L12 Mg3In; PBEsol; V/N: 22 Å³/atom
NbWO5 (space group P4/nmm); r2SCAN; enthalpy of formation: -2.5 eV/atom
Co2ZnSn4 (space group R-3m); HISS; electronic density of states near the Fermi level (within about 0.2 eV): 0.327 states/eV per atom
Zr3Pt2PdAlIn2 (space group Amm2); r2SCAN; bulk modulus K: 146 GPa
Ca2CdAs2 (space group Cmc2_1); r2SCAN; V/N: 25 Å³/atom [expt.: volume = 25.44 Å³/atom (296 K, diffraction)]
tungsten diarsenide (space group Cmc2_1); HSE06 (remark: doubtful: it includes the strain energy of another functional's geometry); enthalpy of formation: -0.1 eV/atom
TiPd4Au3 (space group I4/mmm); HSE06; electronic density of states near the Fermi level (within about 0.4 eV): 0.387 states/eV per atom
BaAuIn2Ge (space group I4mm), neutral vacant indium site (VIn), 25-atom simulation cell, with respect to the elemental phases; PET-OMat-S (machine-learned potential); defect formation energy: 0.9 eV
NaBa2O6I (space group Fm-3m), (110) surface, 11.7 Å film; HSE06; surface energy: 0.8 J/m2
CaGaI3 (space group C2/m); LAK; calculated energy gap: 3.4 eV
Ba6ScAl3O12 (space group Amm2); rigid-ion Morse (force field) (remark: doubtful: the cell and its end members may not have kept one structure); excess enthalpy over a mechanical mixture of I4/mmm Ba3Al2O6 and I4/mmm Ba3Sc2O6: 3.312 meV per atom
YMnRuC2 (space group I-4m2), neutral vacant yttrium site (VY), 25-atom supercell; GAM; electronic density of states near the Fermi level (within about 0.4 eV): 0.547 states/eV per atom; spin polarization P close to the Fermi level: -33.99 %; net magnetic moment of the simulation cell (spin only): 6.861 μB; maximum local spin moment: 1.854 μB
Tl6SI4 (space group P4/mnc); HSE06; calculated largest eigenvalue gap in the neighborhood of the Fermi level: 2.346 eV; calculated HOMO-LUMO gap: 2.346 eV [expt.: band gap = 2.04 eV]
BaSrIrGa (11-20) surface (space group R3m), 6.5 Å slab; HSEsol+SOC; calculated energy gap: 0.0 eV
MnP-type WP (space group Pnma), Ag substituting for W, 1 in 16; r2SCAN; cell length a: 5.761 Å; cell length b: 3.290 Å; lattice parameter c: 6.219 Å; ⟨d⟩ from the doped site to its 6 NNs: 2.563 Å; change in cell volume per atom: 1.339 %
Mo2Sb3 (100) surface (space group C2/m), 11.8 Å slab; r²SCAN+SOC (remark: doubtful: it includes the strain energy of another functional's geometry); surface energy: 0.6 J/m2
Ga6Al2N5P3 (space group Pm), phosphorus-site carbon (CP) (site 1 of 3), 1 out of 6; B3LYP (remark: doubtful: the cell isn't fully relaxed); calculated largest eigenvalue gap in the neighborhood of the Fermi level: 0.394 eV; calculated HOMO-LUMO gap: 0.000 eV; net magnetic moment of the simulation cell (spin only): 0.250 μB; maximum local spin moment: 0.106 μB
CaZnAsH (11-20) surface (space group R-3m), 6.1 Å slab; HSE06; electron affinity χ: 3.0 eV
BaMgPdAl (11-20) surface (space group R3m), 6.7 Å slab; MACE-MPA-0 (machine-learned potential); surface energy: 0.7 J/m2
ordered In0.25Ga0.75Te0.5S0.5 (space group Pm); r2SCAN (remark: doubtful); direction-averaged hole mass mh (harmonic mean): 0.349 m₀
TaVMn2Ir2Al2 (space group P-4m2), neutral aluminum antisite on the manganese site (Al_{Mn}), 32-atom simulation cell, with respect to the elemental phases; MS-PBEl (remark: doubtful: it includes the strain energy of another functional's geometry); defect formation energy: 1.5 eV
ScOCl (space group Pmmn), sheet, 3 layers; LDA; electron affinity χ: 4.4 eV
Co2NiTe6 (space group P-31m); LDA; C44: 27.34 GPa; Poisson's ratio (Voigt–Reuss–Hill average): 0.309
BaCu2Si (10-10) surface (space group P6_3/mmc), 10.7 Å slab; PBEsol; surface energy: 1.2 J/m2
scheelite-type strontium molybdate, molybdenum-site silver (AgMo), 1 out of 4; HLE17; calculated largest eigenvalue gap in the neighborhood of the Fermi level: 1.163 eV; calculated HOMO-LUMO gap: 0.829 eV
γ-Ni31Si12, neutral vacant nickel site (VNi) (site 2 of 8), 43-atom supercell, Si-rich conditions; r2SCAN; defect formation energy: 0.6 eV
BaIrO3 (space group P63mc), (10-10) surface, 4.9 Å film; HSEsol; electronic density of states near the Fermi level (within about 0.2 eV): 0.281 states/eV per atom
SrHg2In2 (100) surface (space group I4/mmm), 6.9 Å slab; SCAN+rVV10; E_vac − EF: 3.8 eV
Sr3Zn3Al (space group P-1), neutral vacant zinc site (VZn) (next to 2 Zn), 28-atom simulation cell, with respect to the elemental phases; HSE06 (remark: doubtful: it includes the strain energy of another functional's geometry); defect formation energy: 0.6 eV
SrTaF7 (010) surface (space group P2_1/m), 3.6 Å slab; MS-PBEl; electron affinity χ: 2.5 eV
Ni4Cu3Zn (100) surface (space group I4/mmm), 7.9 Å slab; PBEsol; calculated energy gap: 0.0 eV
ordered In0.25Ga0.25Al0.5P (space group P222_1), gallium-site zinc (ZnGa), 1 out of 4; r2SCAN; cell length a: 5.566 Å; cell length b: 11.19 Å; lattice parameter c: 5.558 Å; ⟨d⟩ from the doped site to its 4 NNs: 2.370 Å; change in cell volume per atom: -0.127 %